crystal  symmetry  case  theory  remark  result  observed
vacancy-ordered double perovskite Cs2PbCl6  Fm-3m, No. 225  +2.25% uniaxial strain along [111]  RPBE  -  mean atomic volume 37 Å3/atom  unstrained Cs2PbCl6 (Fm-3m): volume 31.39 Å³/atom (diffraction)
Ge5Si3  P3m1, No. 156  -2.4% uniaxial strain along [11-20], other dimensions held  GFN1-xTB (tight binding)  without LO-TO splitting  ω_max(Γ) 454 1/cm  -
In4Se3S  P3m1, No. 156  +2% biaxial strain in the (0001) plane, other dimensions held  PBE+D3(BJ)  -  calculated bandgap 0.2 eV  -
Mn3Sn  I4/mmm  -  LDA  -  magnetic moment 0.2 Bohr magnetons per atom  -